Simulation summary

zincospiroffite (Zn2Te3O8) by an optimally tuned hybrid with spin-orbit coupling → calculated band gap 5.4 eV; vs measured: band gap = 3.75 eV (single crystal, optical absorption)
La3Mg7Ir4(112) (space group C2/m) by r2SCAN → surface energy 1.0 J/m²
Ca4IrO6(21-31) (space group R-3c) by r2SCAN → surface energy 1.2 J/m²
sulvanite Cu3NbTe4 (space group P-43m) by HSE06 → calculated least direct gap 2.03 eV
Ca2AlGe (space group Amm2) by r2SCAN → spin polarisation of the current, negative for the minority spin 0.00 %, lowest plasma frequency of any direction 1.35 eV, highest plasma frequency of any direction 3.89 eV, resistivity times mean free path 38.0 10⁻¹⁶ Ω m², resistivity times mean free path, along the best axis 17.3 10⁻¹⁶ Ω m², resistivity times mean free path, along the worst axis 100.3 10⁻¹⁶ Ω m²
ordered CdSe0.2S0.8 (space group R3m) by HSE06 → calculated band gap 1.7 eV
Fe5CoGa2 (space group P-4m2) by r2SCAN → volume 12 Å³ per atom
CaPdIn4 (space group Pmma), spin-orbit: if heavy by r²SCAN with the coupling to phonons → Sommerfeld coefficient γ in r2SCAN, with any correction for spin-orbit coupling 6.67 mJ/(mol K²)
Y2BeO4 (space group Pnma) by Boltzmann equation in r²SCAN → share of the lattice thermal conductivity that is tunnelling between modes at 300 K by the Boltzmann equation in r2SCAN 12.60 %, ratio of the best direction's lattice thermal conductivity to the worst's at 300 K by the Boltzmann equation in r2SCAN 1.75, lattice thermal conductivity in its worst direction at 300 K by the Boltzmann equation in r2SCAN 3.10 W/(m K), mean width of the phonons, as a share of their frequency, in r2SCAN at 300 K 4.0 %, mean lattice thermal conductivity at 300 K by the Boltzmann equation in r2SCAN 4.15 W/(m K)
Mn5Ge3 (space group P63/mcm), (0001) surface by r2SCAN → surface energy 1.1 J/m²
Fe8Ga2Sn(112) (space group C2/m) by r2SCAN → work function 4.6 eV
MnNi2 (space group I4_1/amd) by r2SCAN → shear modulus 85 GPa, Young's modulus 220 GPa
Hf5BN4 (space group R-3m) by phonons alone in r²SCAN, at 300 K → mean free path of electrons at 300 K in r2SCAN 4.9 nm
Ca2Cd3Se4S (space group I-4m2) by HSE06 → calculated band gap 2.1 eV
MAX-phase Ti2GeC by r2SCAN → phonon-limited resistivity at 300 K 19 μΩ cm; vs measured: resistivity = 30 μΩ cm (211 MAX phase, 300 K)
NiIr3(112) (space group I4/mmm) by r2SCAN → work function 5.3 eV
Sc12Co5Al (space group Immm) by r2SCAN → mean ε2 of the transitions between bands from 800 to 2500 nm 38.3, mean absorption of a small sphere in water from 700 to 1350 nm 4.7 μm² per μm³, mean absorption of a small sphere in water from 400 to 700 nm 15.2 μm² per μm³
Zr2Si (dizirconium silicide) (space group I4/mcm) by r2SCAN → phonon-limited resistivity at 300 K along the best direction in r2SCAN, with any correction for spin-orbit coupling 12.04 μΩ cm
Hf2VIr3(10-11) (space group R-3m) by r2SCAN → surface energy 2.6 J/m²
Ba3ZnO4 (space group Pnma) by HSE06 → magnetic moment 0.0 μB per atom
NiV2O6 (space group P-1) by r²SCAN+U+rVV10 (remark: the magnetic order is undecided) → magnetic moment 0.2 μB per atom
GePN3 (space group P21), temperature: 900 by r2SCAN → lattice thermal conductivity in its best direction at 900 K by the Boltzmann equation in r2SCAN 16.75 W/(m K), mean lattice thermal conductivity with one isotope of each element at 900 K by the Boltzmann equation in r2SCAN 15.11 W/(m K), share of the heat-carrying phonons' scattering that is by four-phonon collisions at 900 K by the Boltzmann equation in r2SCAN 10.4 %, free path beyond which half of the heat is carried at 900 K by the Boltzmann equation in r2SCAN 77.6 nm, lattice thermal conductivity along a at 900 K by the Boltzmann equation in r2SCAN 14.54 W/(m K), lattice thermal conductivity along b at 900 K by the Boltzmann equation in r2SCAN 16.75 W/(m K)
Ag2CdGeTe4 (space group I-4) by MPB, on r²SCAN+rVV10 with the gap of HSE06 → shortest wavelength at which a waveguide's dispersion is anomalous 1809 nm
GaAl2Te3 (space group C2/m) by r²SCAN+D4 → volume 31 Å³ per atom
BiCuS (space group Pnma) by r²SCAN+rVV10 → shear modulus 13 GPa, Young's modulus 35 GPa
K2PbO2 (potassium plumbite) (space group P-1) by r²SCAN+rVV10 → density 4.84 g/cm³, energy above competing phases -8 meV/atom, cohesive energy 3.56 eV/atom
Mn2Co (space group I4/mmm) by r2SCAN → magnetic moment 0.0 μB per atom
Sc2TiO5 (space group Cmc2_1) by r²SCANh → magnetic moment 0.0 μB per atom
Ti2SiC (space group P63/mmc) by r2SCAN → volume 13 Å³ per atom
VCo (space group Pm-3m) by r2SCAN → formation energy -0.2 eV per atom
Ga8O5(BO4)(BO3)3 (space group Cm) by HSE06 → complexity factor of the holes in HSE06 0.3, hole mass in HSE06, in the lightest direction 14.62 mₑ, least vertical distance from the holes' band to the next, near its edge, in HSE06 0.45 eV, assured complexity factor of the holes in HSE06 0.3, assured density-of-states mass of the holes in HSE06 8.68 mₑ
RuSb3O7 (space group C2) by r2SCAN → depth of absorption at 30.4 nm by TDDFT 19.8 nm, depth of absorption at 58.4 nm by TDDFT 9.5 nm, reflectance at 30.4 nm by TDDFT 0.62 %, reflectance at 58.4 nm by TDDFT 9.7 %